Computed values

compound, space group, system, measured, theory, remark, result
Na₆S₅O, P3, -, -, DFT (PBEsol), -, average electron effective mass 0.40 mₑ
MnP-type PdSi, Pnma, -, volume 14.65 Å³/atom (diffraction), SevenNet-l3i5 (machine-learned potential), -, volume per atom 15.1 Å³ per atom
tantalum niobium nitride (Ta₅NbN₆), R3, under 12 GPa pressure, -, DFT (PBE), -, density of states N(E) averaged over approximately E_F ± 0.4 eV 0.239 states/eV per atom
Ga₃As₂Sb, P3m1, -, -, r2SCAN meta-GGA, -, volume per atom 24.8 Å³ per atom
monoclinic LiVO3, C2/c, -3% uniaxial strain along [001], -, DFT (PBEsol), -, "energy relative to the unstrained structure 2.822 meV per atom; uniaxial stress (+ tensile, − compressive) -2.489 GPa"
CSi₂N₄, P2₁/m, -, -, HSE06@PBE, -, calculated electronic band gap 3.61 eV
barium lead ruthenium oxide (BaPbRu₂O₆), I-42m, -, -, DFT (PBEsol), -, net magnetic moment μ 0.32 Bohr magnetons per atom
SiC, P63/mmc, -, "SiC (cubic, beta, F-43m): formation enthalpy -65.3 kJ/mol (298.15 K)", r2SCAN meta-GGA, -, formation energy 0.50 eV atom⁻¹
AuZn₃ intermetallic, Pm-3m, -, -, MACE-MPA-0 (machine-learned potential), without LO-TO splitting, highest optical phonon frequency at Γ 147 cm⁻¹
Al₃As₂Sb, P3m1, -, -, DFT (PBE), -, m_h* (harmonic average over directions) 0.217 mₑ; VRH shear modulus G 35.06 GPa; Young's modulus (Voigt–Reuss–Hill average) 87.93 GPa; C11 111.5 GPa; C12 35.50 GPa
VSi2, P6422, on the lattice of NbSi2, -, r2SCAN meta-GGA, -, mean nearest-neighbour distance 2.581 Å; average nearest-neighbor distance at the 10-coordinate V site 2.703 Å
Ba2ZrTiO6, P4/mmm, "+1% uniaxial strain along [001], other dimensions held", "unstrained Ba2ZrTiO6 (alloy, Pm-3m): band gap 3.3 eV (diffuse reflectance)", DFT (PBEsol), -, calculated electronic band gap 1.79 eV